DFT results

- Hg2Mg2S3Se in P3m1: PET-OMat-S (machine-learned potential) incompressibility 49 GPa
- ordered MgS0.25Se0.75 in I-42m: DFT-PBEsol ε_s 7.1
- Cu3Sn in P63/mmc, -1% biaxial strain in the (0001) plane: DFT-r2SCAN lowest zone-center optical phonon frequency (negative if imaginary) 89.41 1/cm
- KAuSe2 in P4/mbm, -3% biaxial strain in the (100) plane: r2SCAN+D3(BJ) (remark: without LO-TO splitting) ω_max(Γ) 235 1/cm [experimental value: unstrained KAuSe2 (P4/mbm): highest zone-centre phonon = 231 cm⁻¹ (far-infrared absorption)]
- herzenbergite (SnS), (100) biaxial strain, ε = +2%: SCAN (remark: doubtful: the result may owe much to the strain of another method's geometry) calculated minimum direct energy gap 1.524 eV [experimental value: unstrained SnS (orthorhombic, Pnma): smallest direct gap = 1.3 eV]
- Mo4RhPt3 in Amm2: DFT-r2SCAN heat of formation -0.33 eV atom⁻¹
- Mg3CaSr2 in P4/mmm: DFT-r2SCAN phonon contribution to the basal-plane electrical resistivity at room temperature 16.11 uOhm cm, phonon-limited electrical resistivity ρ_c at room temperature 17.39 uOhm cm, electron-phonon coupling strength λ 0.317, electronic mean free path at room temperature 8.999 nm
- PbCs2Cl5Br in I4mm: DFT-PBEsol heat of formation -1.39 eV atom⁻¹
- SiC3N4 in Pm: r2SCAN+D3(BJ) electron effective mass m* 0.73 m_0
- BaLaCu4 in P6/mmm: DFT-HSE06 calculated electronic band gap 0.00 eV
- CaWO4 in P2/c, -0.8% biaxial strain in the (100) plane: PET-MAD-S 1.6 (machine-learned potential) volume 12.5 Å³/atom [experimental value: unstrained CaWO4 (I41/a): volume = 13.03 Å³/atom (diffraction)]
- ScLuGe2 in Amm2: AM05 near-Fermi-level density of states (DOS, window half-width ≈ 0.2 eV) 0.466 states/eV per atom, Fermi-surface average of v_F 4.919 10⁵ m/s
- As2O2Se in I4/mmm: optB88-vdW lowest zone-center optical phonon frequency (negative if imaginary) -166.2 1/cm
- benitoite-type BaSi4O9: SOGGA11 calculated electronic band gap 5.57 eV
- Pb2Ag2BrCl5 in Cm: DFT-PBEsol volume 32.1 Å³/atom
- NbGaBa2O6 in Fm-3m: MS1 volume 13.2 Å³/atom
- Ga3AlP2Sb2 in C2: DFT-r2SCAN hole conductivity effective mass (directional harmonic mean) 0.204 m_0, maximum zone-centre vibrational frequency of the computational cell 421.5 1/cm, enthalpy of mixing ΔH_mix from the I-42d end members Al2PSb and Ga2PSb 2.652 meV atom⁻¹
- CdSrO2 in Pnma, in the SrZnO2 lattice: DFT-PBEsol (remark: without LO-TO splitting) ω_max(Γ) 594 1/cm
- SiCl3Br in Pmn21: r2SCAN+D3(BJ) calculated minimum direct energy gap 5.633 eV
- SnIn2Au2Sb in R3m: PET-OMat-S (machine-learned potential) heat of formation -0.16 eV atom⁻¹
- YCoSi in P4/nmm: optPBE-vdW magnetic moment 0.08 Bohr magnetons per atom
- Na6AsPS8 in Pm: AM05 (remark: doubtful) electron effective mass m* 2.24 m_0
- Al5N2P2Sb in R3m: r2SCAN+SOC (remark: doubtful) near-Fermi-level density of states (DOS, window half-width ≈ 0.2 eV) 0.177 states/eV per atom
- rocksaline MoMgN2, +2% axial strain along [0001] at fixed cross-section: DFT-HSE06 calculated minimum direct energy gap 2.516 eV, ΔE vs. the undeformed cell 6.568 meV atom⁻¹, applied uniaxial stress (σ > 0 for tension) 10.94 GPa